titanium iridium antimonide Ti₄IrSb₂ (#140) / DFT-r2SCAN / net magnetic moment 0.0 μB/atom
Fr3RbHg2F9 (P-3m1) / DFT-r2SCAN / net magnetic moment 0.1 μB/atom
intermetallic Sc₂Ni₁₅Cu₂ (#166) / DFT-r2SCAN / net magnetic moment 0.4 μB/atom
LaCrRuP2 (I-4m2) / DFT-r2SCAN / net magnetic moment 0.0 μB/atom
intermetallic MnPd₂Pt₅ (#139) / DFT-r2SCAN / net magnetic moment 0.7 μB/atom
F₁₁OV₃ (#4) / r2SCAN+U+rVV10 / net magnetic moment 0.0 μB/atom
intermetallic Hf₄Fe₂Al₅ (#10) / DFT-r2SCAN / net magnetic moment 0.1 μB/atom
francium sodium europium fluoride Fr₂NaEuF₆ (#225) / DFT-r2SCAN / net magnetic moment 0.6 μB/atom
titanium vanadium gold nitride Ti₂VAuN (#123) / DFT-r2SCAN / net magnetic moment 0.0 μB/atom
intermetallic CaLa₄Mg₅ (#123) / DFT-r2SCAN / net magnetic moment 0.0 μB/atom
C₄H₈Cl₃MoO₂ (#2) / r2SCAN+rVV10 / net magnetic moment 0.0 μB/atom
titanium iron cobalt silicide TiFeCoSi (#216) / DFT-r2SCAN / net magnetic moment 0.0 μB/atom; vs experimental value: saturation moment per atom = 0.3108 μB (magnetometry)
Na2CaLaF8 (Pmmm) / DFT-r2SCAN / net magnetic moment 0.1 μB/atom
FO₃Ti₂ (#31) / r2SCAN+U / net magnetic moment 0.2 μB/atom
intermetallic VRu₂Pd (#123) / DFT-r2SCAN / net magnetic moment 0.0 μB/atom
calcium vanadium oxide Ca₅VO₆ (#12) / r2SCAN+U / net magnetic moment 0.0 μB/atom
potassium calcium manganese chloride K₂CaMnCl₆ (#148) / r2SCAN+U+rVV10 / net magnetic moment 0.0 μB/atom
yttrium nickel germanide Y₂Ni₆Ge₃ (#189) / DFT-r2SCAN / net magnetic moment 0.0 μB/atom
europium tin fluoride EuSnF₇ (#14) / DFT-r2SCAN / net magnetic moment 0.7 μB/atom
manganese titanium sulfide MnTi₅S₁₀ (#164) / r2SCAN+rVV10 / net magnetic moment 0.2 μB/atom
yttrium chromium molybdenum oxide YCrMoO₆ (#163) / r2SCAN+U / net magnetic moment 0.3 μB/atom
intermetallic Fe₂Al₅ (#194) / DFT-r2SCAN / net magnetic moment 0.0 μB/atom
K2CePuO4 (P2/m) / r2SCAN+U / net magnetic moment 0.8 μB/atom
ScTi2In4 (I4/mmm) / DFT-r2SCAN / net magnetic moment 0.0 μB/atom